Q: What does r2SCAN give for TiGeF8 [R-3]?
A: The volume is 13 Å³ per atom.

Task: estimate the r²SCAN+U result for Mn2FeReO6 [R3].
Answer: net magnetic moment 0.0 μB per atom
In the lab, Mn2FeReO6 (P21/c) shows a saturation moment per atom of 0.5 μB (magnetisation).

Q: What does r2SCAN give for the (10-14) face of La2MgGeO6 [R-3]?
A: The ionization potential is 6.3 eV.

Q: What does r2SCAN give for ZrNbGe [I4/mmm]?
A: The net magnetic moment is 0.0 μB per atom.

Task: estimate the r2SCAN result for Y6Co3Ni [Cm].
Answer: calculated band gap 0.0 eV

Q: What does r²SCAN+U give for NiW2O6 [P1]?
A: The net magnetic moment is 0.0 μB per atom.

Task: estimate the r²SCAN+rVV10 result for PtIn2Se5 [R-3m].
Answer: density 6.63 g/cm³, energy above competing phases 60 meV/atom, cohesive energy 3.64 eV/atom and states at Fermi level 0.20 per eV per atom

Q: What does r²SCAN+rVV10 give for Sn2O4Se [Imm2]?
A: The net magnetic moment is 0.0 μB per atom.

Task: estimate the r2SCAN result for NiZrN2 [I41/amd].
Answer: formation energy -1.0 eV per atom

Q: What does r2SCAN give for Mn5C2 [C2/c]?
A: The density is 6.85 g/cm³, the energy above competing phases is 79 meV/atom, the cohesive energy is 4.48 eV/atom and the states at Fermi level is 0.37 per eV per atom.
Measurements on it find a density of 7.36 g/cm³ (X-ray).

Q: What does r²SCAN+rVV10 give for Rb9Pt2C4I5 [C2/m]?
A: The shear modulus is 9 GPa and the Young's modulus is 23 GPa.

Q: What does r2SCAN give for the (0001) face of Fe6TeO12 [R-3]?
A: The surface energy is 0.8 J/m².

Q: What does r2SCAN give for the (001) face of Cu2MgSiTe4 [I-42m]?
A: The surface energy is 0.3 J/m².

Task: estimate the r²SCAN+rVV10 result for BiSnCl5 [P-1].
Answer: formation energy -1.2 eV per atom

Q: What does r²SCAN+U give for Mn(NO3)2 [Pa-3]?
A: The formation energy is -0.8 eV per atom.
In the lab, Mn(NO3)2 (phase not stated) shows a formation enthalpy of -576 kJ/mol (298 K).

Q: What does r2SCAN give for the (111) face of TcO2 [P4_2/mnm]?
A: The surface energy is 1.9 J/m².

Task: estimate the r2SCAN result for W3OsC2 [P-6m2].
Answer: formation energy -0.1 eV per atom

Q: What does r2SCAN give for Co2NiB2 [Pnnm]?
A: The net magnetic moment is 0.0 μB per atom.

Q: What does r2SCAN give for KAlBi [C2/m]?
A: The formation energy is -0.3 eV per atom.

Q: What does r²SCAN+DMFT at 600 K with a fixed double counting, paramagnetic give for Lu2MoFe3 [R-3m] (double counting: fixed, bands: r2scan, kelvin: 600)?
A: The paramagnet's gap by DMFT is 0.0 eV, the paramagnet's largest lasting local moment along one axis by DMFT is 0.55 μB and the largest instantaneous local moment along one axis by DMFT is 1.85 μB.

Q: What does r2SCAN give for the (-211) face of Sc2Zr2Ta7C9 [P-1]?
A: The work function is 3.6 eV.

Task: estimate the PET-MAD, harmonic, on a structure that the potential relaxed and DFT didn't result for PdCu2Bi [Pmmn].
Answer: lowest optical phonon at Γ (negative if imaginary) by a learned potential 51 cm⁻¹, highest phonon at Γ without the LO shift by a learned potential 208 cm⁻¹, lowest phonon among the waves that double the cell (negative if imaginary) by a learned potential -14 cm⁻¹, most imaginary phonon (negative, or 0 if there is none) by a learned potential -14 cm⁻¹ and top of the phonon spectrum by a learned potential 211 cm⁻¹

Q: What does r²SCAN+rVV10 give for the (0001) surface of PbO2 [P-3m1]?
A: The surface energy is 0.2 J/m².

Q: What does r2SCAN give for K4PbO4 [P-1]?
A: The formation energy is -1.4 eV per atom.